Computed values

## SnSi$_2$Ge$_3$ (space group No. 9)
GFN1-xTB (tight binding) results
incompressibility: 75 GPa

## calcite-type aluminum orthoborate
r²SCAN results
incompressibility: 227 GPa
measured: bulk modulus 207.2 GPa (synchrotron powder XRD in a diamond anvil cell at room temperature)

## SnCuAuIn (space group No. 156)
MACE-MPA-0 (machine-learned potential) results
incompressibility: 70 GPa

## Au (space group Fm-3m)
RPBE results
incompressibility: 121 GPa
measured: bulk modulus 166 GPa (fcc)